Bi<sub>2</sub>TeS<sub>2</sub> in #160 (start: r²SCAN) was studied in GW (G0W0@r²SCAN), where its computed band-gap energy equals 1.17 eV.

Within HSE06, BaIn<sub>2</sub>Te<sub>4</sub> in #66 is found to have a computed band-gap energy of 1.75 eV.

Ag3Se4Cl in R3m was studied in HSE06, where its computed band-gap energy equals 1.38 eV.

Within TASK, enargite-type copper thiophosphate is found to have a computed band-gap energy of 1.74 eV.

strontium cerate (SrCeO<sub>3</sub>) in #161 was studied in HSE06, where its computed band-gap energy equals 4.18 eV.

Within HSE06, cesium hexachlorogermanate (Cs<sub>2</sub>GeCl<sub>6</sub>) in #225 is found to have a computed band-gap energy of 3.30 eV.

Within GW (G0W0@r²SCAN), Sr<sub>2</sub>Ag<sub>2</sub>ZrS<sub>5</sub> in #12 (start: r²SCAN) is found to have a computed band-gap energy of 1.39 eV.

Within HSE06, X2-Y2SiO5 in C2/c is found to have a computed band-gap energy of 6.51 eV. Experimentally, it has an optical gap of 6.69 eV (8 K).

Sc<sub>5</sub>Sn<sub>3</sub> in #193 was studied in r2SCAN, where its computed band-gap energy equals 0.00 eV.

Within HSE06, Ca<sub>2</sub>LuRuO<sub>6</sub> in #14 is found to have a computed band-gap energy of 2.45 eV.

Within HSE06, barium digermanate (BaGe<sub>2</sub>O<sub>5</sub>) in #64 is found to have a computed band-gap energy of 3.97 eV.

Within r2SCAN, Hf<sub>6</sub>PtSb<sub>2</sub> in #189 is found to have a computed band-gap energy of 0.00 eV.